Computed values

r2SCAN meta-GGA run on TaSe₂, nanosheet finished: density of states within about 0.2 eV of the Fermi energy = 0.576 states/eV per atom
WC run on ZrHf₅N₆ [P-6m2] finished: density of states within about 0.4 eV of the Fermi energy = 0.251 states/eV per atom
LAK run on Ni₃PdGe₂Si₂ [Pm], at 2.5 GPa finished: density of states within about 0.2 eV of the Fermi energy = 0.254 states/eV per atom
DFT-LDA run on MoTiLi₂O₆ [R-3] finished: crystal density = 4.378 g/cm3, mean nearest-neighbour distance = 1.914 Å, lattice parameter along the a axis = 5.010 Å, lattice constant c = 13.28 Å, mean Ti-site bond distance (CN = 6) = 1.932 Å
rev-vdW-DF2 run on SnSSe [P3m1], +2.4% biaxial strain in the (0001) plane, other dimensions held finished: E_strain = 11.22 meV per atom, mean in-plane normal stress in the tension-positive convention = 2.956 GPa
GLLB-SC run on Sc₃InO₆ [Pm], at 8 GPa finished: electron effective mass = 0.59 m0
MACE-MPA-0+D3(BJ) (machine-learned potential) run on BiPrTe₂Cl₂ [P4mm], [110] axis strained uniaxially by +0.5% finished: E_strain = 0.201 meV per atom, stress along the uniaxial loading direction (positive for tension) = 0.460 GPa
HSE06 hybrid DFT run on HfVO4 [I41md] finished: max. atomic spin moment m_s = 0.814 Bohr magnetons
DFT-LDA run on ZnSO₄ [F-43m] (remark: doubtful: it includes the strain energy of another functional's geometry) finished: ΔH_f = -1.65 eV/atom; vs measured: ZnSO4 (Pnma): formation enthalpy = -979.29 kJ/mol (298 K)
DFT (PBEsol) run on MgTe [F-43m] finished: calculated electronic band gap = 2.35 eV; vs measured: band gap = 3.5 eV (quoted in the Experimental column of Table 1)
MACE-MPA-0 (machine-learned potential) run on ZnMgSe₂ [P3m1] finished: elastic stiffness constant C44 = 17.24 GPa
MACE-MPA-0 (machine-learned potential) run on CoSi [P6₃/mmc] finished: energy relative to the P213 phase = 258.4 meV per atom
HSE06@PBE run on AlGaSb₂ [Cm], [100] axis strained uniaxially by +1.2% finished: calculated smallest direct gap = 1.267 eV
PBE+D3(BJ) run on InN [P-6m2] finished: ΔE relative to the WZ phase = 353.4 meV per atom
r2SCAN meta-GGA run on LiSbS₂ [C2/c] finished: atomic volume = 21.2 A^3/atom
r2SCAN meta-GGA run on Ti6CN5 [P2/m] finished: calculated electronic band gap = 0.00 eV